[DFT-PBEsol] BeGeN2 [#122], (110)-oriented surface, 4.4-Å-thick slab: ionization energy = 5.68 eV
[OFR2] Zr4TiC5 [R-3m], neutral N interstitial, 30-atom cell: near-Fermi-level density of states (DOS, window half-width ≈ 0.4 eV) = 0.180 states/eV per atom
[DFT-HSE06] 1T-NiLi2O2, (0001)-oriented surface, 4.9-Å-thick slab: avg. NN distance rNN = 1.931 Å, slab thickness between the outermost nuclei = 3.551 Å, minimum interatomic distance = 1.879 Å
[DFT-r2SCAN] CuSc4C2Sb [#187], In_Sb defect, sublattice concentration 1/4: near-Fermi-level density of states (DOS, window half-width ≈ 0.4 eV) = 0.463 states/eV per atom
[r²SCAN+D3(BJ)-ATM] TaAs [I41md], V substituting for Ta, 1 in 18: energy of substitution = 0.40 eV
[EAM (force field)] AlPdMg2 [#194]: VRH shear modulus G = 17.95 GPa, Young's modulus (Voigt–Reuss–Hill average) = 49.07 GPa, C11 = 100.9 GPa, C12 = 72.58 GPa, C13 = 39.39 GPa, C33 = 71.99 GPa
[BLYP] PdRbCsH4 [#118]: VRH shear modulus G = 4.69 GPa, Young's modulus (Voigt–Reuss–Hill average) = 12.36 GPa, highest Γ-point phonon frequency of the simulation cell = 1773 1/cm, enthalpy of mixing ΔH_mix from the P42/mnm end members Cs2PdH4 and Rb2PdH4 = 5.615 meV/atom, νH = 0.318, polycrystalline longitudinal elastic wave velocity vl = 2.375 km s⁻¹
[mBEEF] ordered InP0.75Sb0.25 [#1], Vac_P^× defect (site 1 of 3), 32-atom supercell (remark: doubtful: the moment doesn't fit the electron count, so bands are partly filled on this k-mesh): total spin moment ms of the cell = 0.667 μB, maximum spin magnetic moment on a single atom = 0.080 μB
[DFT-HSE06] Mg2Cd3Te5 [Cm], Sb substituting for Cd (site 1 of 3), 1 in 9: theoretical largest spacing between adjacent energy levels near the Fermi level = 1.246 eV, theoretical E_gap (HOMO-LUMO) = 1.246 eV, total spin moment ms of the cell = 1 μB, maximum spin magnetic moment on a single atom = 0.480 μB; vs experiment: Cd0.6Mg0.4Te (alloy, F-43m): band gap = 2.35 eV (film, 5 K)
[MACE-MPA-0 (machine-learned potential)] Co2NbTe3 [#11] (remark: doubtful: it includes the strain energy of another functional's geometry): E_f = -0.31 eV per atom
[DFT-HSE06] Nb2SrBa3O9 [#164]: theoretical largest spacing between adjacent energy levels near the Fermi level = 4.552 eV, theoretical E_gap (HOMO-LUMO) = 4.552 eV
[DFT-PBEsol] FeCrNbTa [#99], (110)-oriented surface, 4.3-Å-thick slab: E_surf = 2.72 J/m²
[r²SCAN+D3(BJ)-ATM] orthorhombic HfCaO3, Ca_Hf^× defect, 40-atom supercell: total spin moment ms of the cell = 2 μB, maximum spin magnetic moment on a single atom = 0.251 μB
[rSCAN] c-Zr3N4, Mn_Zr defect, sublattice concentration 1/12 (remark: doubtful: the moment doesn't fit the electron count, so bands are partly filled on this k-mesh): theoretical E_gap (HOMO-LUMO) = 0.000 eV
[DFT-PBEsol] HfV2Ga4 [I4/mmm]: near-Fermi-level density of states (DOS, window half-width ≈ 0.2 eV) = 0.356 states/eV per atom
[mBEEF] YScAsSe [R3m], neutral Y vacancy, 52-atom cell, from the pure elements (remark: doubtful: it includes the strain energy of another functional's geometry): energy of formation = 2.13 eV